Calculated properties

- monoclinic indium sulfide iodide [P2_1/c, #14]: r2SCAN+rVV10 indium 5s occupation number per atom 1.0, centre of gravity of the occupied In 5s states with respect to the top of the valence band -5.65 eV, indium 5p occupation number per atom 1.5, sulfur 3p occupation number per atom 4.6, centre of gravity of the occupied S 3p states with respect to the top of the valence band -2.10 eV, iodine 5p occupation number per atom 5.2
- nickelaustinite (CaNi(AsO4)(OH)): HSE06 hybrid DFT maximum magnitude of the atomic-sphere moment μ(Ni) 1.70 Bohr magnetons
- cubic zirconia: r2SCAN shifted to the HSE06 gap refractive index in the long-wavelength limit 2.20, ε∞ 4.84, n(589 nm) 2.25, Abbe coefficient 38, direct absorption edge (α = 1 μm⁻¹) 5.50 eV, calculated optical absorption onset relative to Eg 0.52 eV [measured: refractive index 2.18 (cubic, single crystal, at 589 nm, synthetic gem cubic zirconia), electronic permittivity 4.8 (cubic)]
- orthorhombic BaAgGa2Sn [Imm2, #44]: r2SCAN meta-GGA Vzz(Sn) -12.3 ×10²¹ V/m², asymmetry parameter η of the Sn EFG tensor 0.03
- orthorhombic Zr3Ag [Imm2, #44]: r2SCAN meta-GGA absorption cross section per unit volume of a small sphere in water from 400 to 700 nm 14 μm²/μm³, absorption cross section per unit volume of a small sphere in water from 700 to 1350 nm 4.2 μm²/μm³
- monoclinic GaTa(PO4)2(SO4) [Cc, #9]: r2SCAN meta-GGA electron mass parallel to the c-axis 2.6 m_0, electron effective mass along b 4.0 m_0, me* (⊥ bc) 39 m_0
- orthorhombic Sr2Pt2Al [Immm, #71]: r2SCAN meta-GGA ρλ along the worst axis 50.1 ×10⁻¹⁶ Ω m²
- monoclinic Cd2P3Cl [C2/c, #15]: r2SCAN meta-GGA distance between nearest phosphorus atoms 2.19 angstrom, closest Cd–P contact distance 2.54 angstrom, closest Cd–Cl contact distance 2.72 angstrom
- orthorhombic CaSc4S6 [Cmcm, #63]: HSE06 hybrid DFT calculated electronic band gap 0.00 eV
- trigonal SrYPt2P2 [P-3m1, #164]: r2SCAN meta-GGA width of the energy range where the principal components of Re ε differ in sign 0.42 eV, average interband ε₂ between 800 and 2500 nm 22
- Pd15In4Bi [P4/mmm]: r2SCAN meta-GGA interband contribution to ε2 at 0.5 eV 55, interband contribution to ε2 at 0.75 eV 35, interband contribution to ε2 at 1 eV 34, interband contribution to ε2 at 1.25 eV 38, interband contribution to ε2 at 1.5 eV 40, interband contribution to ε2 at 2 eV 27
- tetragonal Cu5SiSb [P4/mmm, #123]: r2SCAN meta-GGA copper 3d occupation number per atom 9.8, mean energy of the filled copper 3d states measured from the Fermi level -3.51 eV, silicon 3p occupation number per atom 3.6, mean energy of the filled silicon 3p states measured from the Fermi level -4.12 eV, antimony 5s occupation number per atom 1.7, mean energy of the filled antimony 5s states measured from the Fermi level -10.30 eV
- Li3TaO4 [P2/c]: HSE06 hybrid DFT calculated electronic band gap 6.13 eV [measured: Li3TaO4 (alloy, Fm-3m): band gap 4.65 eV]
- cubic SrNi3Pd4O12 [Im-3, #204]: r2SCAN+U spectral position of the reflectivity minimum 540 nm, reflectivity at the dip 35 %
- beta-sodium thiophosphate: r2SCAN meta-GGA energy spacing of the two uppermost valence bands 0.00 eV
- Ag4BiF8 [R-3m]: r2SCAN meta-GGA ħω_p 0.75 eV, rms band velocity at the Fermi level 0.89 ×10⁵ m/s, resistivity–mean free path product (ρλ) 85.8 ×10⁻¹⁶ Ω m², minimum plasma frequency 0.06 eV, maximum plasma frequency 0.92 eV, figure of merit ρλ along the optimal transport axis 57.4 ×10⁻¹⁶ Ω m²
- Li2MgSnS4 [I-4]: r2SCAN meta-GGA tin 5s occupation number per atom 1.1, centre of gravity of the occupied Sn 5s states with respect to the top of the valence band -7.59 eV, tin 5p occupation number per atom 2.0, sulfur 3p occupation number per atom 5.0, centre of gravity of the occupied S 3p states with respect to the top of the valence band -1.37 eV
- orthorhombic POCl3 [Pnma, #62]: r2SCAN+rVV10 electron band mass 1.60 m_0
- tetragonal KFeCl2F [P4/mmm, #123]: r2SCAN+U ΔE to next VB (same spin) 1.14 eV
- monoclinic C14H12Cl2Te2 [C2/c, #15]: r2SCAN+rVV10 energy spacing of the two uppermost valence bands 0.15 eV
- triclinic C12H6F4 [P-1, #2]: r2SCAN+rVV10 conduction-band density-of-states effective mass 3.6 m_0, effective DOS Nc (T = 300 K) 1.7e+20 cm^-3, energy offset of the second conduction band from the first 1.65 eV, effective mass of a hole (m*h) 5.9 m_0, density of states effective mass of holes 8.8 m_0, Nv at 300 K 6.6e+20 cm^-3
- LaPtCuGe2 [I-4m2]: r2SCAN meta-GGA colour parameter L* 73, CIELAB red-green coordinate a* -2, b* value 3, C*ab 4
- triclinic C11H9N5S [P-1, #2]: r2SCAN+rVV10 energy spacing of the two uppermost valence bands 0.18 eV
- rhombohedral Rb5InPb8 [R-3m, #166]: r2SCAN meta-GGA elastic constant C11 26.3 GPa, elastic constant C12 8.9 GPa, elastic constant C13 6.9 GPa, elastic constant C33 35.2 GPa, elastic constant C44 4.7 GPa, elastic constant C14 2.1 GPa